DFT results

Calculations on Y₃Co₄Ge₄ [Immm, no. 71] with r²SCAN yield an Y 4d partial density of states at the Fermi level per eV per Y atom of 0.23, a Co 3d partial density of states at the Fermi level per eV per Co atom of 0.39, a Ge 4s partial density of states at the Fermi level per eV per Ge atom of 0.009 and a Ge 4p partial density of states at the Fermi level per eV per Ge atom of 0.16.
Calculations on NaHgReO₄ [Cmcm, no. 63] with r2SCAN+rVV10 yield an average Bader volume per Na atom of 8.8 Å3, an average Bader volume per Hg atom of 41.4 Å3, an average Bader volume per Re atom of 11.7 Å3 and an average Bader volume per O atom of 18.2 Å3.
With r²SCAN, we obtain for ordered In₁.₅Ga₃.₅Sn [P2/m, no. 10] a ρλ figure of merit along the worst transport axis of 11.2 ×10⁻¹⁶ Ω m².
With r²SCAN, we obtain for Ti [P6/mmm] (remark: metallic, and in good metals electrons carry most of the heat) a Wiedemann–Franz electronic thermal conductivity at room temperature of 13 W m-1 K-1, a B/G of 1.69, a longitudinal acoustic velocity of 6.75 km s⁻¹, a vt of 3.88 km s⁻¹, an average acoustic velocity of 4.31 km s⁻¹, a θ_Debye of 499 K and a minimum lattice thermal conductivity of 1.2 W m-1 K-1. In experiments on Ti (P63/mmc), the longitudinal speed of sound is 6260 m/s (293 K), the transverse speed of sound is 3.12 km/s and the mean speed of sound is 3.499 km/s (Debye average of CRC Handbook measured speeds). In experiments on Ti (α, A3, P63/mmc), the Debye temperature is 415 K.
With r²SCAN, we obtain for Pt₆ZnSb [P4/mmm, no. 123] a second-order elastic constant C11 of 304 GPa, a second-order elastic constant C12 of 187 GPa, a second-order elastic constant C13 of 185 GPa, a second-order elastic constant C33 of 290 GPa, a second-order elastic constant C44 of 72.0 GPa and a second-order elastic constant C66 of 76.7 GPa.
With r²SCAN, we obtain for HfFe3Zn9 [C2/m] a number of electrons in occupied 5d states per Hf atom of 3.6, an occupied Hf 5d band center relative to the Fermi level of -2.17 eV, a number of electrons in occupied 3d states per Fe atom of 6.9, an occupied Fe 3d band center relative to the Fermi level of -2.59 eV, a number of electrons in occupied 3d states per Zn atom of 10 and an occupied Zn 3d band center relative to the Fermi level of -7.56 eV.
With r²SCAN, we obtain for Ra₂TcF₈ [C2/m, no. 12] an average Bader volume per Ra atom of 28.8 Å3, an average Bader volume per Tc atom of 10.6 Å3 and an average Bader volume per F atom of 16.8 Å3.
Calculations on CaIrPtGa2 [P4/nmm] with r²SCAN yield a number of electrons in occupied 5d states per Ir atom of 8.2, an occupied Ir 5d band center relative to the Fermi level of -2.42 eV, a number of electrons in occupied 5d states per Pt atom of 9.1, an occupied Pt 5d band center relative to the Fermi level of -3.69 eV, a number of electrons in occupied 4s states per Ga atom of 1.3 and an occupied Ga 4s band center relative to the Fermi level of -6.94 eV.
Calculations on Rb3Na3CrBr8 [C2/m] with r2SCAN+U+rVV10 yield an average Bader volume per Rb atom of 28.4 Å3, an average Bader volume per Na atom of 9.8 Å3, an average Bader volume per Cr atom of 13.3 Å3 and an average Bader volume per Br atom of 42.0 Å3.
With r²SCAN, we obtain for Ba₂InNbO₆ (barium indium niobate) [P4/mmm, no. 123] a second-order elastic constant C11 of 296 GPa, a second-order elastic constant C12 of 95.9 GPa, a second-order elastic constant C13 of 84.2 GPa, a second-order elastic constant C33 of 234 GPa, a second-order elastic constant C44 of 79.4 GPa and a second-order elastic constant C66 of 91.7 GPa.
Calculations on RbAlBr₄ [Pnma, no. 62] with r2SCAN+rVV10 yield an E_form of -1.58 eV atom⁻¹.
Calculations on EuAu₅ [P6/mmm, no. 191] with r²SCAN yield a magnetic moment per atom of 1.18 μB per atom. When it is measured, the saturation moment per atom is 1.167 μB (single crystal, 2 K, saturation magnetisation).
Calculations on Ti₃PtO [Cmcm, no. 63] with r²SCAN yield a number of electrons in occupied 3d states per Ti atom of 2.8, an occupied Ti 3d band center relative to the Fermi level of -2.16 eV, a number of electrons in occupied 5d states per Pt atom of 8.8, an occupied Pt 5d band center relative to the Fermi level of -4.39 eV, a number of electrons in occupied 2p states per O atom of 4.9 and an occupied O 2p band center relative to the Fermi level of -7.73 eV.
Calculations on Mg₃₀CrTiO₃₂ [P4/mmm, no. 123] with r2SCAN+U yield a local magnetic moment on Cr of 3.17 Bohr magnetons and a local magnetic moment on Ti of -1.35 Bohr magnetons.
With r2SCAN+U, we obtain for Ba₃CoSb₂O₉ [P6₃/mmc, no. 194] an effective hole mass parallel to the ab plane of 5.4 m_e.
With r²SCAN, we obtain for MgPdAuGa [Pmmm, no. 47] a L* value of 85, a CIE 1976 a* coordinate of 0.00, a CIELAB yellow-blue coordinate b* of 6 and a CIELAB chroma C* of 6.
Calculations on AuSnSe2 [R-3m] with r2SCAN+rVV10 yield a visible light transmission (VLT) through a 10 nm film of 52 %, a spectral extent of optical hyperbolicity of 0.11 eV and an average interband contribution to Im(ε) in the 800–2500 nm range of 0.13.
Calculations on Sc₂ZrN [Immm, no. 71] with r²SCAN yield a L* value of 76, a CIE 1976 a* coordinate of -2, a CIELAB yellow-blue coordinate b* of 5 and a CIELAB chroma C* of 5.
With r2SCAN+U, we obtain for CaNi₂O₄ [Pbcm, no. 57] an electron density-of-states effective mass of 0.93 m_e, an effective density of states at the conduction band edge at room temperature of 2.3e+19 per cm³, an energy separation to the next conduction band of the same spin of 0.27 eV, a ΔE from CBM to opposite-spin CBM of 1.67 eV, an effective mass (holes) of 1.5 m_e and a density of states effective mass of holes of 1.1 m_e.
With r²SCAN, we obtain for Mo₂Fe₃Ge [R3̄m, no. 166] a calculated VBM–CBM gap of 0.00 eV.
Calculations on K₃Pd₂H₄ [Cmcm, no. 63] with r²SCAN yield an unscreened free-carrier plasma energy ħω_p of 3.64 eV, an unscreened plasma energy (minimum over polarisation directions) of 2.28 eV, an energy of the lowest-lying plasmon of 2.35 eV, a photon-energy span of the clear window above the plasmon of 0.01 eV, a solar absorptance αs (opaque) of 61 % and a visible light transmission (VLT) through a 10 nm film of 84 %.
Calculations on SrGa₂Sn [Pnma, no. 62] with r²SCAN yield a L* value of 82, a CIE 1976 a* coordinate of 2, a CIELAB yellow-blue coordinate b* of 3 and a CIELAB chroma C* of 3.
With r²SCAN, we obtain for CuP₂ (copper diphosphide) [Pna2₁, no. 33] a L* value of 63, a CIE 1976 a* coordinate of 11, a CIELAB yellow-blue coordinate b* of 9 and a CIELAB chroma C* of 14.
Calculations on Sr8RhSi2O14 [C2] with r2SCAN shifted to the HSE06 gap yield a zero-frequency electronic refractive index of 1.87, an ion-clamped dielectric constant of 3.49, a real refractive index (589 nm) of 1.93, an optical birefringence (λ → ∞) of 0.056, a birefringence at 589 nm of 0.135 and a lowest photon energy with direct absorption coefficient α_dir ≥ 1 μm⁻¹ of 2.65 eV.